Simulation summary

[PBEsol] InGa4P2As3 (R3m): formation energy = -0.30 eV/atom
[PBEsol] CaCdV₂O₇ (C2): mean electron effective mass = 1.94 m_e
[r²SCAN] orthorhombic vanadium pentoxide (Pmmn), +3% [010] uniaxial strain: longest distance from V to its first shell of neighbours = 2.087 Å, mean transverse strain = -1.800 %
[LDA] tantalum monosulfide (TaS) (P6₃/mmc): lowest optical phonon at the zone centre (negative if imaginary) = 108.9 cm⁻¹
[SCAN] boron nitride (BN) (F-43m), +2.4% [111] uniaxial strain: energy relative to the unstrained cell = 9.928 meV/atom, uniaxial stress, positive in tension = 22.34 GPa
[r²SCAN] B1 aluminum nitride, biaxially strained by -2.4% in the (001) plane: lowest optical phonon at the zone centre (negative if imaginary) = 362.9 cm⁻¹, mean electronic relative permittivity = 4.680, long-wavelength refractive index (mean over directions) = 2.163, birefringence (extraordinary less ordinary index) = 0.047; vs experiment: unstrained AlN (P63mc): electronic permittivity 4.6, refractive index 2.15 (at 413.3 nm)
[HSE12s+SOC] ScPd5Sb (P4/mmm): calculated band gap = 0.00 eV
[MS1] LaHTeSe (Pm): formation energy = -1.14 eV/atom
[PBEsol] AlB₄N₅ (I-4m2), +1% [110] uniaxial strain (remark: without LO-TO splitting): highest zone-center phonon frequency = 1183 cm-1
[HSE06] RbYS2 (R3m): calculated band gap = 3.43 eV; vs experiment: RbYS2 (R-3m): band gap 4.04 eV (doped, band edge in photoluminescence excitation)
[r²SCAN] Rb2InLuS4 (P2/m): mean electron effective mass = 0.40 m_e
[r²SCAN] Mg₂PtAl (P6₃/mmc): density of states within about 0.2 eV of the Fermi level = 0.272 states/eV per atom
[HSE06] BaFe2PAs (I4mm): calculated band gap = 0.00 eV
[r²SCAN] barium bismuth oxyborate (BaBiBO₄) (C2/m) (remark: doubtful): hole mass (harmonic mean over directions) = 3.029 m_e
[PBEsol+DMFT] TiGaSi (Cmcm): largest lasting moment of a d shell in the paramagnet = 0.133 μB, largest instantaneous moment of a d shell = 1.635 μB, mass enhancement of the quasiparticles = 1.124
[HSE06] K₂AlTlTe₄ (I-42m) (remark: without LO-TO splitting): highest zone-center phonon frequency = 301 cm-1